## TiNiAl₆ [C2]
HSE12s results
computed energy band gap: 0.00 eV

## Ru₅Al₂ [R3̄m]
LDA results
electronic density of states near the Fermi level (within about 0.2 eV): 1.134 states/eV per atom
spin polarization P close to the Fermi level: 5.79 %
largest single-site spin moment (m_max): 0.736 Bohr magnetons

## Sc₄BiTeSeS [P2/m]
PET-OMAD-S (machine-learned potential) results
Voigt–Reuss–Hill shear modulus: 42.31 GPa
isotropic Young's modulus in the Voigt–Reuss–Hill (VRH) scheme: 106.5 GPa
Voigt-Reuss-Hill Poisson ratio ν_VRH: 0.258
aggregate compressional wave velocity VP: 4.643 km s⁻¹
isotropic aggregate VS: 2.651 km s⁻¹
Debye temperature (elastic): 314.8 K

## Ni₅CuGa₄ [P4/mmm], -2.4% (001) biaxial strain, out-of-plane dimension fixed
r2SCAN results
remark: doubtful
strain energy per atom: 16.05 meV/atom

## MnAl₂B₂ [P4/mbm]
PBEsol results
isotropic aggregate VS: 5.398 km s⁻¹
Debye temperature (elastic): 837.0 K

## CsCl₃ [R3̄m]
PET-OMat-S (machine-learned potential) results
remark: without LO-TO splitting
top zone-centre optical mode: 256 cm^-1

## Sr3Zn6Sn3PbGe2 [Fmm2]
vdW-DF3-opt1 results
electronic density of states near the Fermi level (within about 0.4 eV): 0.300 states/eV per atom

## Na₂ThP₂ [P3̄m1]
r²SCAN+SOC results
average volume per atom: 24.5 Å3/atom

## 21R-SiC
EDIP (force field) results
average volume per atom: 10.4 Å3/atom
measured: SiC (P3m1): volume 10.33 Å³/atom (diffraction)

## Pt₇Cu [Fm3̄m], uniaxial strain ε = -2% along [111]
GFN1-xTB (tight binding) results
strain energy per atom: 0.505 meV/atom
σ (uniaxial, tension positive): -0.922 GPa

## Mn₂CuGe [P4/mmm], spiral order, spins rotating in 90° steps
LDA results
computed energy band gap: 0.00 eV

## Ir2RhS8 [P-1]
rSCAN results
remark: doubtful: it includes the strain energy of another functional's geometry
enthalpy of formation: -0.46 eV per atom